Computed values

crystal & symmetry & case & measured & method & remark & result \\
\hline
Fe₂PtAu & - & (110) slab, ≈8 Å thick, Au → Ag substitution at the outermost Au sites & - & LDA & - & density of states within about 0.2 eV of the Fermi energy 0.969 states/eV per atom; spin polarization near the Fermi level -53.31 %; highest spin magnetic moment among all atomic sites 2.924 μB \\
YSeO₃F & P2₁/m & (010) face, 3.5 Å thick & - & HSE06 & - & ionization energy 7.15 eV \\
Sc₂Rh₄Zn₂B & I4/mmm & - & - & PBEsol & - & formation enthalpy -0.72 eV/atom \\
MgSnPAs & Cc & (010) face, 4.2 Å thick & - & GW (G₀W₀@PBEsol) & - & calculated band gap 2.78 eV \\
CdPtGe & Pnma & - & - & r2SCAN & - & crystal density 11.74 g cm⁻³; nearest-neighbor distance averaged over all atoms 2.661 angstrom; a 6.773 angstrom; lattice constant b 3.876 angstrom; c-axis lattice parameter 8.190 angstrom; average nearest-neighbor distance around Ge (CN = 4) 2.577 angstrom \\
Zr₄PtGa & I422 & (100) face, 10.0 Å thick & - & r2SCAN & - & work function φ 3.17 eV \\
TaW₂Mo & P4mm & (110) face, 9.0 Å thick & - & PBEsol & - & work function φ 4.76 eV \\
CuAs₂Se & P3m1 & - & - & HSE06+D3(BJ) & - & density of states within about 0.4 eV of the Fermi energy 0.396 states/eV per atom \\
Ga₃AlP₃Sb & R3m & - & - & MACE-MPA-0 (machine-learned potential) & - & min. optical phonon freq. at Γ (imag. as negative) 47.61 1/cm \\
TaW₂Mo₈ & C2/m & (110) face, 8.3 Å thick & - & r2SCAN & - & surface energy σ 3.44 J/m2 \\
TiSi3TaC5 & P3m1 & B substituting for C (site 2 of 5), 1 in 20 & - & r²SCAN+D3(BJ)+SOC & - & energy of substitution 1.53 eV \\
Ti3NbGe5Si3 & P2 & - & - & r²SCAN+SOC & - & density of states within about 0.4 eV of the Fermi energy 0.294 states/eV per atom \\
Ca₂Au₂Cu & Immm & (100) face, 6.3 Å thick & - & TM & doubtful & density of states within about 0.2 eV of the Fermi energy 0.601 states/eV per atom \\
In5P3As2 & R-3m & - & - & SevenNet-0 (machine-learned potential) & - & formation enthalpy -0.05 eV/atom \\
Ta₄V₃C₇ & R3̄m & P replacing C (P_C) (site 4 of 4), P doping level: 14.3% & - & optB86b-vdW & - & density of states within about 0.4 eV of the Fermi energy 0.512 states/eV per atom \\
Ni & Fm3̄m & - & ordered moment = 0.62 μB (for Ni, neutron scattering) & LDA & - & density of states within about 0.4 eV of the Fermi energy 1.593 states/eV per atom; spin polarization near the Fermi level -59.93 %; highest spin magnetic moment among all atomic sites 0.619 μB \\